rutile TiO2 (space group P42/mnm); rSCAN; calculated smallest direct gap 2.204 eV; vs experiment: smallest direct gap 3.2 eV (rutile)
Ag1 Br1 Cl3 Li3 (space group I4mm), +1% uniaxial strain along [110]; PBE+D3; volume 19 Å³/atom
Re1 Te4 W1 (space group P6̄m2); rev-vdW-DF2; energy of formation 0.1 eV/atom
wurtzite aluminium antimonide; DFT-PBE; shear modulus (Hill average) 28.49 GPa; Young's modulus (Hill average) 71.79 GPa; elastic constant C11 91.88 GPa; elastic constant C12 33.14 GPa; elastic constant C13 23.32 GPa; vs experiment: AlSb (F-43m): shear modulus 31.9 GPa; AlSb (zincblende, F-43m): Young's modulus 79.4 GPa (isotropic polycrystal average)
C1 Cd3 Ga1 (space group Pm3̄m); DFT-r2SCAN (remark: without LO-TO splitting); top optical phonon 418 cm-1
N3 Sc2 Y1 (space group P3̄m1), +1% biaxial strain in the (10-10) plane; DFT (LDA); density of states within about 0.2 eV of the Fermi level 0.030 states/eV per atom
B5 Rh5 Ta3 V2 (space group Pmmn); DFT-PBE; net moment 0.0 μB/atom
Ge1 Mg2 O6 Sn1 (space group R3), +1.6% uniaxial strain along [1-100]; vdW-DF-C09; mean electron mass 0.30 m_e
tetragonal ZrOS (space group P4/nmm), -1% uniaxial strain along [110]; DFT-PBEsol; energy relative to the unstrained cell 1.219 meV/atom; uniaxial stress, positive in tension -2.790 GPa
C2 Cs2 Pd1 (space group P3̄m1); GW (G0W0@LDA); calculated band gap 2.3 eV
BaSrTi₂O₆ (BST 50/50) (space group P4/mmm), +3% biaxial strain in the (001) plane, other dimensions held; CHGNet 0.3.0+D3(BJ) (machine-learned potential); energy relative to the unstrained cell 25.26 meV/atom; mean in-plane stress, positive in tension 10.07 GPa
PtSe2, sheet, -1.5% biaxial strain in its plane; PBE+SOC; ionization energy 5.4 eV
Al1 N4 Sc3 (space group C2/m), -1.6% biaxial strain in the (001) plane; DFT (LDA); energy relative to the unstrained cell 8.545 meV/atom; mean in-plane stress, positive in tension -8.634 GPa
Cd1 F6 Na1 Ni1 (space group P3̄1c); DFT-r2SCAN; largest spin moment on one atom 2.210 μB
Ge3 Pd8 Si1 (space group P6̄m2); MACE-MPA-0 (machine-learned potential); elastic constant C11 166.4 GPa; elastic constant C12 219.1 GPa; elastic constant C13 109.9 GPa; elastic constant C33 139.6 GPa; elastic constant C44 24.28 GPa
Al2 As6 In5 P1 (space group Imm2); PET-OMat-S+D3(BJ) (machine-learned potential); elastic Debye temperature 270.1 K
3R-La₂Ni₇; PET-MAD-S 1.6 (machine-learned potential); volume 15 Å³/atom; vs experiment: La2Ni7 (P63/mmc): volume 15.21 Å³/atom (diffraction)
GeC7 (space group P-43m); PET-MAD-S 1.6+D3(BJ) (machine-learned potential); volume 7 Å³/atom
wurtzite zinc monosulfide (space group P6₃mc), +1.6% uniaxial strain along [11-20]; Stillinger-Weber (force field) (remark: without LO-TO splitting); top optical phonon 472 cm-1; vs experiment: unstrained ZnS (F-43m): highest zone-centre phonon 276.9 cm⁻¹ (inelastic neutron scattering at room temperature)
PdFe (space group C2/m), on the lattice of NiFe; DFT-PBEsol; mean distance to the nearest neighbour 2.403 Å; mean distance from the Pd site to its 12 nearest neighbours 2.492 Å
Al2 As1 B4 N5 (space group Amm2); HSE06@PBE; calculated band gap 1.4 eV
Al1 Eu1 P2 Zn1 (space group P2/m); DFT-PBE (remark: doubtful); density of states within about 0.4 eV of the Fermi level 0.501 states/eV per atom; spin polarisation near the Fermi level 46.09 %
Ga1 Ni2 Si1 Sr1 (space group I4mm); RPBE; density of states within about 0.2 eV of the Fermi level 0.616 states/eV per atom
romarchite (tin(II) oxide); PBE+D3(BJ); density of states within about 0.2 eV of the Fermi level 0.033 states/eV per atom; energy relative to the Cmce structure -124.4 meV/atom
S3 Se5 Sn4 (space group Cm); DFT-r2SCAN; calculated band gap 0.7 eV
InN (indium mononitride), +1.5% biaxial strain in the (10-10) plane; DFT-PBE; volume 16 Å³/atom; vs experiment: unstrained InN (P63mc): volume 15.39 Å³/atom (diffraction)
Ge1 Hf1 O8 Sn2 (space group Cmm2), -3% uniaxial strain along [100]; DFT (LDA); calculated smallest direct gap 2.221 eV
Ga1 O10 Sb4 V1 (space group Cm), -0.8% biaxial strain in the (001) plane; DFT-PBE (remark: doubtful); mean electron mass 3.37 m_e
Cs2 Li1 O4 V1 (space group Cmc2₁); DFT-PBE (remark: doubtful); hole mass (harmonic mean over directions) 8.947 m_e
BeGeP2 (space group I-42d), +3% uniaxial strain along [001]; DFT-PBEsol; volume 18 Å³/atom
C1 Ge1 Sn1 Zr1 (space group P3m1); DFT-PBEsol; volume 19 Å³/atom
MnPtPdNi5 (space group Pmmm); DFT (LDA) (remark: doubtful: it includes the strain energy of another functional's geometry); energy of formation 0.0 eV/atom